Computed values

| formula | symmetry | system | theory | remark | result | experiment |
|---|---|---|---|---|---|---|
| VInAsF6 | #143 | on the lattice of VInSbF6 | mBJ | - | maximum atom-resolved spin moment 2.771 Bohr magnetons | - |
| FeAs2O | #26 | - | SOGGA | - | maximum atom-resolved spin moment 3.099 Bohr magnetons | - |
| monoclinic wolframite-type copper tungstate | - | +3% biaxial strain in the (010) plane | HSE06 | not the ground state | maximum atom-resolved spin moment 0.787 Bohr magnetons | unstrained CuWO4 (P-1): ordered moment 0.67 μB (for Cu) |
| AgScMnCl6 | #149 | on the lattice of KScMnCl6 | revPBE0 | - | maximum atom-resolved spin moment 4.677 Bohr magnetons | - |
| Na2RuCl6 | #148 | - | PBEsol | - | maximum atom-resolved spin moment 1.481 Bohr magnetons | - |
| MnHgSeTe | #8 | - | WC | - | maximum atom-resolved spin moment 4.352 Bohr magnetons | - |
| BaSrCrTaO6 | #216 | - | HSE06 | not the ground state | maximum atom-resolved spin moment 2.582 Bohr magnetons | - |
| gadolinium vanadate | #125 | - | MGGAC | - | maximum atom-resolved spin moment 6.789 Bohr magnetons | - |
| MgVO3 | #63 | -2% uniaxial strain along [001] | AM05 | - | maximum atom-resolved spin moment 0.975 Bohr magnetons | - |
| Rb2NiBr5 | #107 | - | HSE06 | - | maximum atom-resolved spin moment 1.146 Bohr magnetons | - |
| gadolinium tantalate | #13 | +4.5% shear strain between [010] and [100] | PBEsol | - | maximum atom-resolved spin moment 6.869 Bohr magnetons; E(ε) − E(0) 5.608 meV per atom; τ_shear 3.199 GPa | - |
| BeMn3S4 | #8 | - | HSE06 | - | maximum atom-resolved spin moment 4.393 Bohr magnetons | - |